DFT (LDA) run on ordered GaP0.5As0.5 [P3m1, trigonal], -0.5% biaxial strain in the (0001) plane finished: calculated VBM–CBM gap = 0.8 eV; vs lab value: unstrained GaP0.5As0.5 (alloy, F-43m): band gap = 2.0 eV (300 K)
hybrid DFT (HSE06) run on Cd3 Se1 Te5 Zn3 [P3m1, trigonal], at 2 GPa finished: calculated VBM–CBM gap = 1.2 eV
evGW0@r2SCAN run on ordered In0.5Al0.5N [R3m, rhombohedral] finished: calculated VBM–CBM gap = 2.0 eV; vs lab value: In0.5Al0.5N (alloy, wurtzite, P63mc): optical gap = 2.56 eV (film, sputtered on sapphire, degenerate n-type 10^20-10^21 cm-3, Burstein-Moss shifted)
DD-PBE0 run on AgCNS [C2/c] finished: calculated VBM–CBM gap = 4.0 eV; vs lab value: AgCNS (C2/c): band gap = 3.4 eV (powder, nanostructure, diffuse reflectance)
hybrid DFT (HSE06) run on Ca1 Mg1 Se2 [Cmcm, orthorhombic] finished: calculated VBM–CBM gap = 3.1 eV
r2SCAN+SOC run on Ga1 Mo1 Sb1 [I4mm, tetragonal] finished: calculated VBM–CBM gap = 0.0 eV
r2SCANh run on Be1 Ge1 Na2 Se4 [I-4, tetragonal] finished: calculated VBM–CBM gap = 3.0 eV
hybrid DFT (HSE06) run on O2 Pb1 V1 [R-3m, rhombohedral], +2% uniaxial strain along [11-20] finished: calculated VBM–CBM gap = 0.0 eV
hybrid DFT (HSE06) run on Br1 Cl2 Cs1 Hg1 [P21/m, monoclinic] finished: calculated VBM–CBM gap = 4.1 eV
hybrid DFT (HSE06) run on ordered GeS0.2Se0.6Te0.2 [R3m, rhombohedral], at 1.5 GPa finished: calculated VBM–CBM gap = 0.6 eV
rVV10 run on F2 O2 W1 [Pmc21, orthorhombic] finished: calculated VBM–CBM gap = 2.4 eV
hybrid DFT (HSE06) run on Fe1 Hf3 Rh2 [P4/mmm, tetragonal] (remark: doubtful: the cell isn't fully relaxed) finished: calculated VBM–CBM gap = 0.0 eV
optB86b-vdW run on hexagonal WN [P-6m2, hexagonal], +0.75% shear strain between [0001] and [1-100] finished: calculated VBM–CBM gap = 0.0 eV
GAM run on ordered Mg0.5Cd0.5Se [R3m, rhombohedral] finished: calculated VBM–CBM gap = 1.2 eV
DFT-PBEsol run on C3 Hf1 Zr2 [P3m1, trigonal], -1.6% biaxial strain in the (0001) plane finished: calculated VBM–CBM gap = 0.3 eV
DFT (r2SCAN) run on BaMg2In2 [I4/mmm] finished: calculated VBM–CBM gap = 0.0 eV